Computed values

At the LDA level, ZrGe3O8 (Cmmm) shows a cell volume per atom of 10.0 Å3/atom.

At the MACE-MPA-0 (machine-learned potential) level, CoNi2Cu (R3m) (remark: without LO-TO splitting) shows a highest-frequency Γ mode without LO–TO splitting of 271 cm^-1.

At the PET-MAD-S 1.6 (machine-learned potential) level, fluorite-type cobalt disilicide (biaxially strained by -2.25% in the (110) plane) shows a strain energy of 12.89 meV/atom and an average in-plane normal stress (+ tensile, − compressive) of -7.881 GPa.

According to PBEsol, ordered GaAs0.25Sb0.75 (Amm2) has a ΔEf of -0.14 eV per atom.

According to PET-OMAD-S (machine-learned potential), NbAs (niobium monoarsenide) (I4_1md) (lattice fixed to that of NbP) has a B0 of 251 GPa. As measured, NbAs (tetragonal, I41md) has a bulk modulus of 180 GPa (high-pressure XRD).

According to rSCAN, Cd4Mg2S3Se3 (P3m1) has a theoretical energy band gap of 1.66 eV.

According to PBE, YGa2BN4 (Pm) has a hole eff. mass (directional harmonic avg.) of 1.271 mₑ.

According to PBEsol, ordered BaZr0.5Ti0.5O3 (P4/mmm) (+0.75% strain applied along the [110] axis) has a lattice parameter a of 4.111 angstrom, a c lattice constant of 8.117 angstrom, a density ρ of 6.171 g/cm3, an average distance from each atom to its closest neighbor of 2.174 angstrom, a minimum first-shell distance around Ba of 2.829 angstrom and a d_max from Ba to its first coordination shell of 2.949 angstrom.

According to RPBE, Sb2Si2O7 (Fd-3m) has an electron effective mass of 0.39 mₑ.

According to SevenNet-0 (machine-learned potential), CoAuSi2 (Pmn21) (remark: doubtful: it relaxed to a cell whose proportions differ from the given one's by over 8%; without LO-TO splitting) has a highest-frequency Γ mode without LO–TO splitting of 345 cm^-1.

At the PBE+D3(BJ) level, ordered Mo0.5W0.5S2 (C2/m) (biaxially strained by +1% in the (100) plane) shows a cell volume per atom of 17.6 Å3/atom.

At the LDA level, Cd3ZnS4 (P-43m) shows a Voigt–Reuss–Hill shear modulus of 21.10 GPa, a VRH Young's modulus of 57.73 GPa, a c11 of 89.26 GPa, a c12 of 64.59 GPa and a c44 of 30.24 GPa.

At the LAK level, Y2PtSnO6 (R-3) (lattice fixed to that of La2PtSnO6) shows a mean density of states in a window of roughly ±0.2 eV centred on EF of 0.662 states/eV per atom.

At the optB88-vdW level, Li6S2HBr (C2) shows a theoretical energy band gap of 3.43 eV.

At the PBEsol level, ordered CsCl0.5Br0.5 (P4/mmm) (biaxially strained by -3% in the (001) plane) shows a lowest Γ-point phonon frequency excluding acoustic modes (imaginary reported as negative) of 39.19 cm^-1, a direction-averaged optical dielectric constant of 3.181, a zero-frequency electronic refractive index (directional average) of 1.784 and a birefringence (ne − no) of 0.012.

According to rev-vdW-DF2, Ge2Si (I4/mmm) (remark: doubtful) has a mean density of states in a window of roughly ±0.2 eV centred on EF of 0.442 states/eV per atom.

At the PBE+SOC level, AgInAu2Sn (P3m1) (biaxially strained by +2.4% in the (10-10) plane) shows a mean density of states in a window of roughly ±0.2 eV centred on EF of 0.370 states/eV per atom.

At the PBE level, rutile titania (P4_2/mnm) shows an E − E(Pnma) of 24.33 meV/atom.

At the PBEsol level, Zn5S2Se2Te (R3m) (+1.6% biaxial strain in the (0001) plane) shows a theoretical energy band gap of 0.40 eV.

According to vdW-DF-cx, VNbSe4 (P-6m2) (under biaxial strain of +1.6% in the (0001) plane, other dimensions fixed) has a net spin moment of 0.14 Bohr magnetons per atom.

According to SevenNet-l3i5+D3(BJ) (machine-learned potential), Sn4S3Se5 (Cm) (remark: without LO-TO splitting) has a highest-frequency Γ mode without LO–TO splitting of 286 cm^-1.

At the LDA level, Bi3SbSeTe5 (Cm) shows a ΔEf of -0.20 eV per atom.

According to HSEsol, a sheet of BN (+2.25% biaxial strain in its plane) has an ionization potential of 6.77 eV.

At the GW (G0W0@PBE) level, NaCl (table salt) (at 4 GPa) shows a theoretical direct band gap of 8.613 eV. Experimentally, NaCl (Fm-3m) at ambient pressure has a band gap of 8.5 eV.

According to PBEsol, SnPtS2Te2 (P2/m) (biaxially strained by -0.75% in the (001) plane) (remark: doubtful) has a lattice parameter a of 5.572 angstrom.

At the PBE+D3(BJ) level, WReS3Te (P3m1) shows a density ρ of 8.585 g/cm3, an average distance from each atom to its closest neighbor of 2.454 angstrom, a lattice parameter a of 3.294 angstrom, a c lattice constant of 12.23 angstrom and an average nearest-neighbor distance at the 6-coordinate W site of 2.567 angstrom.

At the PBE level, Hf5Zr2N7 (C2/m) (at 3 GPa) shows a lattice parameter a of 13.98 angstrom, a unit-cell parameter b of 3.200 angstrom, a c lattice constant of 7.873 angstrom, a density ρ of 11.92 g/cm3, an average distance from each atom to its closest neighbor of 2.248 angstrom and a minimum first-shell distance around Hf of 2.226 angstrom.

At the PBEsol level, 2H-germanium (biaxially strained by +0.75% in the (0001) plane) shows a lattice parameter a of 4.038 angstrom, a c lattice constant of 6.580 angstrom, a density ρ of 5.193 g/cm3, an average distance from each atom to its closest neighbor of 2.469 angstrom, a minimum first-shell distance around Ge of 2.469 angstrom and a d_max from Ge to its first coordination shell of 2.476 angstrom. As measured, Ge (P63/mmc) has a = 3.986, c = 6.577 Å (nanostructure, synchrotron X-ray diffraction). As measured, unstrained Ge (diamond cubic, Fd-3m) has a density of 5.35 g/cm³ (given as specific gravity).

At the MACE-MPA-0 (machine-learned potential) level, RbOs2Se6 (Fd-3m) shows a speed of sound (longitudinal, polycrystalline) of 3.074 km s⁻¹, a polycrystalline transverse sound velocity of 1.584 km s⁻¹ and a θD from the mean sound velocity of 173.9 K.

At the PBE level, L10 PtZn (P4/mmm) (remark: without LO-TO splitting) shows a highest-frequency Γ mode without LO–TO splitting of 192 cm^-1.

According to PBEsol, TiV4Mo (F-43m) (-1.6% strain applied along the [001] axis) has a cell volume per atom of 14.0 Å3/atom.

According to PBE+D3(BJ)+SOC, cubic strontium difluoride (biaxially strained by +2% in the (110) plane) (remark: without LO-TO splitting) has a highest-frequency Γ mode without LO–TO splitting of 293 cm^-1. As measured, unstrained SrF2 (fluorite, Fm-3m) has a highest zone-centre phonon of 383 cm⁻¹ (300 K).